Simulation summary

With LDA, we obtain for Ge2BiGa3Se8 (C222) a density of states within about 0.4 eV of the Fermi energy of 0.310 states/eV per atom. With PBE, we obtain for BeCd2ZnSe4 (Pm, no. 6) a lattice parameter along the a axis of 6.827 Å, a unit-cell edge length b of 4.088 Å, a lattice parameter c of 7.087 Å, a volumetric mass density of 5.164 g cm⁻³, a mean NN distance of 2.417 Å and a lattice parameter β (conventional cell) of 90.07 degrees. Calculations on SnSiO4 (Imm2, no. 44) (at 7.5 GPa) with HSE06 yield a calculated energy gap of 4.69 eV. Calculations on VTiO4 (Cmmm, no. 65) (on the lattice of GeTiO4) with revPBE yield a magnetic moment of 0.17 μB/atom. Calculations on Fe5Ni (Cmmm, no. 65) (+6.75% shear strain between [100] and [010]) with PBEsol yield a density of states within about 0.2 eV of the Fermi energy of 0.916 states/eV per atom, a spin polarisation in the vicinity of the Fermi level of -47.80 % and a largest local magnetic moment (spin contribution) of 2.741 Bohr magnetons. Calculations on ScInN2 (P-6m2, no. 187) (+3.6% uniaxial strain along [0001]) with PBE yield a calculated Eg^dir of 0.418 eV. Calculations on Cu3VSe4 (P-43m) with PBEsol+U (remark: without LO-TO splitting) yield a highest-frequency Γ mode without LO–TO splitting of 357 cm⁻¹. Experimentally, Cu3VSe4 (P-43m) has a highest zone-centre phonon of 343.3 cm⁻¹ (nanostructure, Raman). Calculations on GeV3C3Sn (Pmm2, no. 25) (at 4 GPa) with PBEsol yield a lattice parameter along the a axis of 3.284 Å, a unit-cell edge length b of 6.679 Å, a lattice parameter c of 5.066 Å, a volumetric mass density of 5.681 g cm⁻³, a mean NN distance of 2.003 Å and a minimum distance from C to its nearest neighbors of 1.903 Å. Calculations on WMoS4 (P-6m2) (at 1.5 GPa) with GFN1-xTB (tight binding) yield a V/N of 16.9 Å^3/atom. With AM05, we obtain for NaNbO3 (P4mm, no. 99) (remark: doubtful: it includes the strain energy of another functional's geometry) an energy difference ΔE with respect to the Pm-3m phase of -8.37 meV atom⁻¹. Calculations on Ag2PbGeTe4 (Ama2, no. 40) (-0.8% biaxial strain in the (001) plane) with optB88-vdW yield a calculated energy gap of 0.58 eV. With PBE0@PBE, we obtain for GaAlSb2 (Cm, no. 8) (+1.6% uniaxial strain along [001]) a calculated energy gap of 1.55 eV. With MACE-MPA-0 (machine-learned potential), we obtain for AuIn (P4/mmm) (+2% uniaxial strain along [001]) a minimum optical phonon frequency ω_min at the Γ point (imaginary modes negative) of 52.62 cm⁻¹. With PBE+U, we obtain for Bi4FeAl7O18 (P2, no. 3) a largest local magnetic moment (spin contribution) of 4.300 Bohr magnetons. With PBEsol, we obtain for Ga2AlC2 (I4/mmm) a volumetric mass density of 5.293 g cm⁻³, a mean NN distance of 2.048 Å, a lattice parameter along the a axis of 3.084 Å, a lattice parameter c of 12.56 Å and a mean Al-site bond distance (CN = 2) of 1.956 Å. With WC, we obtain for TiTaSi4 (F222) a density of states within about 0.2 eV of the Fermi energy of 0.262 states/eV per atom. Calculations on PtPdSi2 (Pmn2_1, no. 31) (-3% biaxial strain in the (001) plane) with LDA yield a lattice parameter along the a axis of 3.421 Å, a unit-cell edge length b of 5.376 Å, a lattice parameter c of 6.148 Å, a volumetric mass density of 10.51 g cm⁻³, a mean NN distance of 2.397 Å and a minimum distance from Pd to its nearest neighbors of 2.393 Å. With PET-MAD-S 1.6 (machine-learned potential), we obtain for Sc2Ta2Al3 (P6/mmm, no. 191) a V/N of 18.1 Å^3/atom. Calculations on ScBa2BiO6 (Fm-3m, no. 225) (P4/mmm order with 100% unlike pairs) with LDA (remark: doubtful) yield a CBM effective mass of 0.53 m₀. With PBEsol, we obtain for MgCo3Ni3Sn6 (Cmm2, no. 35) an E_f of -0.20 eV/atom. Calculations on Ni2MnHg (Fm-3m) with r2SCAN yield a magnetic moment of 1.28 μB/atom. With HSE06, we obtain for NaH2OCl (Cmcm) a calculated Eg^dir of 6.702 eV. Calculations on GaBNP (P-6m2, no. 187) (+2.4% biaxial strain in the (0001) plane, other dimensions held) with HSE06@PBE yield a calculated Eg^dir of 0.892 eV. With rigid-ion Morse (force field), we obtain for rhombohedral BaTiO3 (-2% uniaxial strain along [0001]) (remark: doubtful) a strain energy per atom of 5.060 meV atom⁻¹ and a uniaxial stress (tension positive) of -6.348 GPa.